Calculated properties

crystal, symmetry, method, remark, formation energy from the elements [eV atom⁻¹], measured
β-YAl3, R-3m, HSE06, doubtful: it includes the strain energy of another functional's geometry, -0.50, "YAl3 (P63/mmc): formation enthalpy -186 kJ/mol, or -0.481 eV per atom (give or take 0.019, at 298 K, by high-temperature Calvet calorimetry)"